Calculated properties

Task: estimate the DFT-r2SCAN result for neutral Co_Sn in La5CoSn [P4/mmm] (28-atom simulation cell, with respect to the elemental phases).
Answer: defect formation enthalpy ΔH_f 3.79 eV

Task: estimate the optB88-vdW result for Zn substituting for Ga in InGa4P5 [I-4] (1 in 12).
Answer: calculated max. energy gap near E_F 1.547 eV and calculated energy separation between the highest filled and lowest empty states 0.000 eV

Q: What does DFT-r2SCAN give for the (001) facet of ordered In0.5Al0.5Se [C2/c] (22.1 Å thick film)?
A: The γ_surf is 0.46 J/m2.

Q: What does DFT-r2SCAN give for O_N in P4N3Cl11 [R3] (1-in-6 replacement)?
A: The ΔE_sub is -0.89 eV.

Task: estimate the SevenNet-l3i5 (machine-learned potential) result for Ca2La2InSnGe4 [P2/m].
Answer: E_f -0.69 eV atom⁻¹

Task: estimate the AM05+U result for Ti8N4O [P-4m2].
Answer: DOS within ~0.4 eV of E_F 0.587 states/eV per atom

Q: What does DFT-PBEsol give for Mg2PbMnO6 [R3] (remark: doubtful)?
A: The directional harmonic mean hole mass ⟨1/m_h*⟩⁻¹ is 4.553 mₑ.

Q: What does DFT-r2SCAN give for the (001) facet of scheelite-type HoVO4 (5.5 Å thick film)?
A: The maximum local spin moment is 3.928 μB.

Task: estimate the rSCAN result for W2MoGe2Si4 [Fmm2].
Answer: DOS within ~0.4 eV of E_F 0.131 states/eV per atom

Task: estimate the PBEsol+D3(BJ) result for the (100) surface of GaAl2AsSb2 [I-4m2] (4.2 Å film).
Answer: ionization potential (IP) 5.04 eV

Q: What does WC give for the (11-20) facet of Sr2NiCu [R3m] (4.2 Å thick film) (remark: doubtful: it includes the strain energy of another functional's geometry)?
A: The γ_surf is 0.94 J/m2.

Q: What does DFT-HSE06 give for Sb substituting for Si in Ca3SiO [Pm-3m] (1 in 7)?
A: The calculated max. energy gap near E_F is 0.507 eV and the calculated energy separation between the highest filled and lowest empty states is 0.000 eV.
Measurements on undoped Ca3SiO (Pnma) find a band gap of 0.87 eV (powder, diffuse reflectance).

Task: estimate the DFT-HSE06 result for a (110) film of Y5RuCu4 (about 7 Å thick, with Au for the outermost Cu).
Answer: DOS within ~0.2 eV of E_F 0.606 states/eV per atom

Task: estimate the rev-vdW-DF2 result for the (001) facet of AgCu4 [C2/m] (8.2 Å thick film).
Answer: work function φ 4.67 eV

Task: estimate the DFT-HSE06 result for the (100) facet of WPt5 [Cmmm] (5.8 Å thick film) (remark: doubtful: it includes the strain energy of another functional's geometry).
Answer: γ_surf 2.40 J/m2

Task: estimate the DFT-PBEsol result for Ru2Co2NiAl5 [R-3m] (remark: without LO-TO splitting).
Answer: top zone-centre optical mode 380 cm-1

Q: What does Hartree-Fock give for Bi2In2GaSbSe9 [Cm] (remark: doubtful: it includes the strain energy of another functional's geometry)?
A: The enthalpy of mixing ΔH_mix from the C2/m end members Bi2In2Sb2Se9 and Bi2In2Ga2Se9 is -19.19 meV per atom.

Q: What does DFT-PBEsol give for Mn_V (10-fold site) in SrV3O7 [Pmmn] (1-in-12 replacement)?
A: The total magnetization of the cell is 14 μB and the maximum local spin moment is 2.334 μB.

Q: What does DFT-r2SCAN give for Al_Zn in Cs2ZnPo2 [C2/c] (1-in-6 replacement) (remark: doubtful: the moment doesn't fit the electron count, so bands are partly filled on this k-mesh)?
A: The total magnetization of the cell is 0.778 μB and the maximum local spin moment is 0.123 μB.

Q: What does PET-MAD-S 1.6 (machine-learned potential) give for neutral V_Ti (next to 9 Al and 3 Ti) in Ti4NbAl5 [Cm] (30-atom simulation cell, with respect to the elemental phases)?
A: The defect formation enthalpy ΔH_f is 1.89 eV.

Task: estimate the DFT-PBEsol result for Mg8Cu5AuGe2 [C2/m].
Answer: cell volume per atom 16.2 Å³ per atom

Q: What does WC give for the (010) facet of Ag2HgGeS3Te [Cm] (8.0 Å thick film)?
A: The calculated bandgap is 1.35 eV.

Task: estimate the DFT-r2SCAN result for Si_Sb in Li3SbS3 [R-3] (1-in-4 replacement).
Answer: total magnetization of the cell 1 μB and maximum local spin moment 0.266 μB

Task: estimate the DFT-PBEsol result for the (010) facet of Cd2P3I [C2/c] (9.3 Å thick film).
Answer: γ_surf 0.80 J/m2